First-principles data

Measurements on Zn2Te3O8 (C2/c) find a band gap of 3.75 eV (single crystal, optical absorption). With HSE06, we obtain for Zn2Te3O8 [C2/c] a theoretical band gap of 4.8 eV.
In experiments on MgSiP2 (I-42d), the band gap is 2.2 eV. Calculations on chalcopyrite MgSiP2 [I-42d] (on the r2SCAN structure) with HSE06 with spin-orbit coupling yield a theoretical band gap of 2.0 eV.
In experiments on CdMoTeO6 (P-421m), the band gap is 3.59 eV (tetragonal). Calculations on CdMoTeO6 [P-421m] (on the r2SCAN+rVV10 structure) with QSGW yield a theoretical band gap of 5.7 eV.
With mTASK, we obtain for SrCd2Sb2 [No. 164] (on the r2SCAN+rVV10 structure) a theoretical band gap of 0.8 eV.
Calculations on CaCl2-type calcium bromide [No. 58] with r²SCAN yield a theoretical band gap of 5.2 eV.
In the lab, AgAsSe2 (rocksalt (B1), Fm-3m) shows a band gap of 0.9 eV. Calculations on AgAsSe2 [No. 166] with r²SCANh yield a theoretical band gap of 0.5 eV.
Experiment gives ThO2 (Fm-3m) a band gap of 5.4 eV (fluorite (cubic), single crystal, spectroscopic ellipsometry). With DD-RSH-CAM with spin-orbit coupling, we obtain for thorium dioxide [No. 225] (on the r2SCAN structure) a theoretical band gap of 7.3 eV.
Measurements on PbS (Fm-3m) find a band gap of 0.41 eV (cubic, 298 K). Calculations on galena (PbS) [Fm-3m] (on the r2SCAN+rVV10 structure) with DD-r²SCANH (remark: without spin–orbit coupling, which may invert its bands) yield a theoretical band gap of 0.9 eV.
In experiments on PtAs2 (Pa-3), the band gap is 0.5 eV (polycrystal, thermal gap, approximate, sintered sample, resistivity vs temperature). With HSEsol, we obtain for PtAs2 [Pa-3] a theoretical band gap of 0.8 eV.
With revPBE+D3, we obtain for rubidium metaborate [No. 167] a theoretical band gap of 4.3 eV.
In experiments on TeO2 (P41212), the optical gap is 3.75 eV (α). Calculations on alpha-tellurium dioxide [No. 92] (on the r2SCAN structure) with G0W0 from r²SCAN, plus r²SCAN's shift by spin-orbit coupling yield a theoretical band gap of 4.5 eV.
In experiments on OsSi (P213), the band gap is 0.34 eV (direct). With G0W0 from HSE06, we obtain for FeSi-type osmium monosilicide (on the r2SCAN structure) a theoretical band gap of 0.9 eV.
When Ti3O5(OH)2 (layered trititanate, C2/m) is measured, the band gap is 3.65 eV (nanostructure, UV-vis diffuse reflectance). With r²SCANh, we obtain for hydrogen trititanate [No. 12] (on the r2SCAN+rVV10 structure) a theoretical band gap of 4.4 eV.
Calculations on BaSm2ZnO5 [Pnma] with r²SCANh (remark: 4f levels left out) yield a theoretical band gap of 4.4 eV.
In experiments on BeSe (F-43m), the band gap is 4.3 eV (adamantine, 300 K). Calculations on B3 beryllium selenide (on the r2SCAN structure) with HISS yield a theoretical band gap of 3.9 eV.
As measured, Na2ZnGe2Se6 (tetragonal) has a band gap of 2.36 eV. With r²SCAN+rVV10, we obtain for Na2ZnGe2Se6 [No. 140] a theoretical band gap of 1.6 eV.
Calculations on rhombohedral neodymium aluminate with r²SCAN0 (remark: 4f levels left out) yield a theoretical band gap of 6.8 eV.
Calculations on Be4Si2O7(OH)2 [No. 36] with HSEsol yield a theoretical band gap of 7.8 eV.
Calculations on Ba2ZnV2O8 [No. 14] (on the r2SCAN structure) with GLLB-SC yield a theoretical band gap of 5.5 eV.
Calculations on PbCl2-type ThS2 [Pnma] with r²SCAN0 yield a theoretical band gap of 2.8 eV.
With r²SCAN0, we obtain for K3GdF6 [P21/c] a theoretical band gap of 9.5 eV.
In experiments on NaF (Fm-3m), the band gap is 11.5 eV (approximate). Calculations on rock salt sodium fluoride [No. 225] (on the r2SCAN structure) with CAM-B3LYP yield a theoretical band gap of 11.8 eV.
With PBE0, we obtain for cubic perovskite KMnF3 [Pm-3m] a theoretical band gap of 5.9 eV.
Calculations on ZnB12O14(OH)10 [No. 14] (on the r2SCAN+rVV10 structure) with mBJ yield a theoretical band gap of 8.8 eV.
Experimentally, BaHgSe2 (Pmc21) has a band gap of 1.56 eV (optical diffuse reflectance spectroscopy). With LAK, we obtain for BaHgSe2 [Pmc21] a theoretical band gap of 1.4 eV.
Experimentally, NiI2 (R-3m) has an optical gap of 1.58 eV (assuming an indirect gap, at 7 K, from a Tauc plot of photocurrent, on a thick exfoliated flake). Calculations on CdCl2-type nickel iodide [No. 166] with PBE0 yield a theoretical band gap of 3.2 eV.
Calculations on Li3NiCoMnO6 [No. 5] with PBE0 yield a theoretical band gap of 4.2 eV.
Experimentally, CsBr (Pm-3m) has a band gap of 7.3 eV. With QSGW with the vertex, we obtain for CsCl-type CsBr [Pm-3m] (on the r2SCAN+rVV10 structure) a theoretical band gap of 7.6 eV.
With DD-r²SCANH with spin-orbit coupling, we obtain for CsCu2I3 [No. 63] (on the r2SCAN+rVV10 structure) a theoretical band gap of 4.0 eV.
When In4Se3 (Pnnm) is measured, the band gap is 0.65 eV (approximate). Calculations on tetraindium triselenide [No. 58] with HSE06 yield a theoretical band gap of 0.8 eV.
With rev-vdW-DF2, we obtain for ZnSO4·7H2O [P212121] a theoretical band gap of 4.8 eV.
Experimentally, SrGa2O4 (phase not stated) has an optical gap of 4.7 eV (optical absorption). Calculations on strontium gallate [No. 14] with r²SCAN0 yield a theoretical band gap of 6.1 eV.